Simulation summary

Compound & Symmetry & Case & Functional & Remark & Result & lab value \\
\hline
TaNbV$_2$O$_{10}$ & Pm & - & r²SCAN & doubtful: it includes the strain energy of another functional's geometry & formation energy -2.65 eV/atom & - \\
TiAgAl2 & P4/mmm & at 4.5 GPa & GGA-PBE & - & density of states within about 0.2 eV of the Fermi level 0.480 states/eV per atom; mean Fermi velocity 4.570 10⁵ m/s & - \\
Zn2Ga3AlO8 & R-3m & +0.75% biaxial strain in the (0001) plane & GGA-PBEsol & - & lattice constant a 5.922 Å; lattice constant c 14.21 Å; density 5.713 g/cm³; mean distance to the nearest neighbour 1.956 Å; shortest distance from Zn to its first shell of neighbours 1.964 Å; longest distance from Zn to its first shell of neighbours 1.983 Å & - \\
Ba$_3$Ru$_2$CrO$_9$ & P6$_3$/mmc & - & PBE+U & - & magnetic moment 0.00 μB/atom & - \\
Hf2VN3 & I4/mmm & - & PET-OMat-S (machine-learned potential) & - & volume 11.0 Å³/atom & - \\
Ag$_3$AsS$_3$ & R3c & ε$_{biax}$ = -1.2% in the (0001) plane & r²SCAN & - & lattice constant a 10.59 Å; lattice constant c 9.354 Å; density 5.428 g/cm³; mean distance to the nearest neighbour 2.345 Å; shortest distance from Ag to its first shell of neighbours 2.430 Å; longest distance from Ag to its first shell of neighbours 2.437 Å & unstrained Ag3AsS3 (R3c): a = 10.816, c = 8.695 Å (299 K, powder XRD); unstrained Ag3AsS3 (trigonal, R3c): density 5.49 g/cm³ \\
Ge3Si & P3m1 & - & PBE+D3 & - & formation energy 0.03 eV/atom & - \\
Co3NiSi4 & R3 & - & DFT-LDA & - & density of states within about 0.2 eV of the Fermi level 0.397 states/eV per atom & - \\
MgCl$_2$ & - & freestanding sheet & PET-MAD-S 1.6 (machine-learned potential) & - & formation energy -2.16 eV/atom & - \\
KAgO & I4/mmm & - & GGA-PBE & - & electron effective mass 0.59 m_e & - \\
BaZrO3 & I4/mcm & on the lattice of SrZrO3 & GGA-PBEsol & - & hole mass (harmonic mean over directions) 2.264 m_e & - \\
Ca$_3$Au$_3$SbPAs & P-6 & with the lattice vectors of Ca$_3$Ag$_3$SbPAs & GGA-PBEsol & - & mean distance to the nearest neighbour 2.745 Å; mean distance from the Au site to its 12 nearest neighbours 3.112 Å & - \\
TaGe & F-43m & - & GGA-PBEsol & - & density of states within about 0.2 eV of the Fermi level 0.822 states/eV per atom; mean Fermi velocity 3.844 10⁵ m/s; elastic constant C11 99.56 GPa; elastic constant C12 90.72 GPa; elastic constant C44 -16.93 GPa & - \\
AlGaAs$_2$ & P1 & - & DFT-LDA & - & calculated band gap 0.83 eV & - \\
MnNbBr$_6$ & P-31m & - & MACE-MPA-0 (machine-learned potential) & doubtful: it includes the strain energy of another functional's geometry & formation energy -1.01 eV/atom & - \\
MnPdAsCl & P3m1 & at 4 GPa & GGA-PBEsol & doubtful & density of states within about 0.2 eV of the Fermi level 0.306 states/eV per atom; spin polarisation near the Fermi level -20.92 % & - \\